Q: What does r2SCAN give for YWN3 (P2_1/m)?
A: The average volume per atom is 15.6 Å³ per atom.

Task: estimate the PBEsol result for Pt2CuAl3 (P-3m1).
Answer: average volume per atom 13.9 Å³ per atom

Q: What does PBEsol give for magnesium boronitride (P6_3/mmc) (-0.75% biaxial strain in the (0001) plane)?
A: The average volume per atom is 12.2 Å³ per atom.
Experimentally, unstrained Mg3BN3 (P63/mmc) has a volume of 12.46 Å³/atom (diffraction).

Q: What does SCAN+rVV10 give for Au2AsPO8 (C2) (remark: doubtful: it relaxed to a cell whose proportions differ from the given one's by over 8%)?
A: The average volume per atom is 14.0 Å³ per atom.

Task: estimate the r2SCAN-L result for Zr2PtAl3 (P3m1).
Answer: average volume per atom 18.2 Å³ per atom

Task: estimate the r2SCAN+rVV10 result for MgCdPb2P4 (I-4).
Answer: average volume per atom 26.4 Å³ per atom

Task: estimate the r2SCAN+D3(BJ) result for VPt2S5Se (P3m1).
Answer: average volume per atom 19.0 Å³ per atom

Task: estimate the r2SCAN+rVV10 result for Y2Mn2Ga (Cmmm).
Answer: average volume per atom 19.3 Å³ per atom